Simulation summary

At the MACE-MPA-0 (machine-learned potential) level, Hf4PdPtNi2Si4 (Pm) shows a formation energy of -0.8 eV/atom.

According to DFT (PBEsol), zinc vanadium oxide (ZnV$_{2}$O$_{6}$) (C2) (uniaxially strained by -1% along [100]) has a lattice constant a of 9.709 Å, a lattice constant b of 3.609 Å, a lattice constant c of 6.737 Å, a density of 3.735 g/cm³, a mean distance to the nearest neighbour of 1.734 Å and a shortest distance from Zn to its first shell of neighbours of 1.906 Å. In the lab, unstrained ZnV2O6 (C2) shows a density of 4350 kg/m³, or 4.35 g/cm³.

At the SG4 level, copper oxide (CuO) (P4$_{2}$/mmc) shows a calculated band gap of 0.0 eV.

At the r2SCAN+SOC level, intermetallic EuCu$_{2}$Al$_{3}$ (P6/mmm) shows a magnetic moment of 1.1 μB/atom.

At the vdW-DF-cx level, Zn2InSb2 (I4/mmm) (+1.2% biaxial strain in the (110) plane) shows a calculated band gap of 0.0 eV.

At the DFT (PBEsol) level, PrSCl (P4/nmm) shows a magnetic moment of 0.7 μB/atom.

At the DFT (r2SCAN) level, intermetallic Lu$_{3}$NiGa$_{2}$Al$_{3}$ (P$\bar{6}$2m) shows a formation energy of -0.7 eV/atom.

At the AM05 level, Zr2V2B3 (C2/m) (+2% biaxial strain in the (010) plane) shows a density of states within about 0.2 eV of the Fermi level of 0.737 states/eV per atom.

According to hybrid DFT (HSE06), Y$_{3}$PSb$_{2}$ (P$\bar{3}$m1) (remark: without LO-TO splitting) has a highest zone-center phonon of 263 cm-1.

According to PET-MAD-S 1.6 (machine-learned potential), tantalum tungsten boride (TaW$_{2}$B$_{4}$) (Immm) has a lowest optical phonon at the zone centre (negative if imaginary) of 123.8 cm⁻¹.

According to DFT (r2SCAN), CdGaSbS (R3m) (+3% biaxial strain in the (11-20) plane) has a lattice constant a of 4.338 Å, a lattice constant c of 21.38 Å, a density of 4.924 g/cm³, a mean distance to the nearest neighbour of 2.505 Å, a shortest distance from Sb to its first shell of neighbours of 2.634 Å and a longest distance from Sb to its first shell of neighbours of 2.851 Å.

At the MS0 level, zirconium gallium boride (Zr$_{2}$GaB) (R$\bar{3}$m) (under biaxial strain of +0.5% in the (11$\bar{2}$0) plane) shows a density of states within about 0.2 eV of the Fermi level of 0.453 states/eV per atom and a mean Fermi velocity of 4.814 10⁵ m/s.

At the DFT (LDA) level, ZnCdGe2P2As2 (C2) shows a calculated smallest direct gap of 0.389 eV.

At the r2SCAN-L level, C$_{14}$H$_{4}$S$_{12}$ (P$\bar{1}$) (uniaxially strained by +2% along [010]) shows a calculated smallest direct gap of 1.296 eV.

At the PET-OMat-S (machine-learned potential) level, Ag2NiSn (P4/nmm) shows a bulk modulus of 90 GPa.

At the DFT (r2SCAN) level, intermetallic AgIn$_{8}$ (I4/mmm) (external pressure of 2 GPa) shows a lattice constant a of 9.801 Å, a lattice constant c of 4.495 Å, a density of 7.895 g/cm³, a mean distance to the nearest neighbour of 3.165 Å, a shortest distance from In to its first shell of neighbours of 3.139 Å and a longest distance from In to its first shell of neighbours of 3.386 Å.

According to PET-OMAD-S (machine-learned potential), Rb3KIn4As4H4 (R3m) has a bulk modulus of 27 GPa.

According to PET-OMat-S (machine-learned potential), MoNb$_{3}$C$_{2}$N$_{2}$ (P3m1) has a shear modulus (Hill average) of 150.3 GPa, a Young's modulus (Hill average) of 387.2 GPa, an elastic constant C11 of 512.6 GPa, an elastic constant C12 of 203.8 GPa, an elastic constant C13 of 190.1 GPa and an elastic constant C33 of 544.2 GPa.

At the hybrid DFT (HSE06) level, intermetallic CuPt$_{2}$AgAl$_{4}$ (Pmmm) shows a formation energy of -0.6 eV/atom.

At the DFT (r2SCAN) level, In4Pd6SnPb (C2/m) shows a mean distance from the In site to its 14 nearest neighbours of 3.055 Å.

According to hybrid DFT (HSE06), Ba6MoW3O18 (R3) has a calculated smallest direct gap of 4.594 eV.

At the rMGGAC level, rubidium indium bismuth chloride (Rb$_{2}$InBiCl$_{6}$) (R3) shows a calculated band gap of 2.6 eV.

At the MACE-MPA-0 (machine-learned potential) level, CdPb$_{5}$Se$_{3}$Te$_{3}$ (P3m1) (remark: without LO-TO splitting) shows a highest zone-center phonon of 156 cm-1.

According to hybrid DFT (HSE06), SiGe$_{4}$ (R$\bar{3}$m) has a calculated smallest direct gap of 0.982 eV. As measured, Si0.2Ge0.8 (hexagonal (lonsdaleite, 2H) random alloy, P63/mmc) has a band gap of 0.57 eV (nanostructure, 4 K, photoluminescence).

According to DFT (PBEsol), FeS (P-6m2) (remark: not the ground state) has a longitudinal speed of sound in a polycrystal of 5.499 km/s, a transverse speed of sound in a polycrystal of 3.009 km/s and an elastic Debye temperature of 427.9 K. Measurements on FeS (tetragonal anti-PbO type, P4/nmm) find a Debye temperature of 257 K (single crystal, calorimetric, relaxation calorimetry).

At the DD-r2SCANH level, lead magnesium selenide (Pb$_{2}$MgSe$_{3}$) (Immm) (under biaxial strain of +1% in the (001) plane) shows a calculated band gap of 1.2 eV.

According to r2SCAN+rVV10, CO$_{2}$ (P4$_{2}$/mnm) (external pressure of 6 GPa) has a volume of 11 Å³/atom. Experiment gives CO2 (Pa-3) at ambient pressure a volume of 14.82 Å³/atom (150 K, diffraction).

According to DFT (LDA), lanthanum tantalum oxide (LaTaO$_{4}$) (Pbca) (under biaxial strain of +2.4% in the (001) plane) has a hole mass (harmonic mean over directions) of 0.981 m_e.

According to HISS, intermetallic Ta$_{3}$VCo$_{2}$ (Fmm2) has a volume of 14 Å³/atom.

According to DFT (r2SCAN), orthorhombic UH2O4 (Cmce) (biaxially strained by +2% in the (100) plane) (remark: doubtful: two programs disagree under PBEsol) has a shortest distance from U to its first shell of neighbours of 1.785 Å and a longest distance from U to its first shell of neighbours of 1.785 Å.

At the rVV10 level, VRe$_{3}$S$_{6}$Se$_{2}$ (P3m1) shows a formation energy of -0.4 eV/atom.

At the vdW-DF2 level, Sc$_{5}$P$_{4}$Sb (R$\bar{3}$m) (remark: doubtful: it includes the strain energy of another functional's geometry) shows a formation energy of -1.4 eV/atom.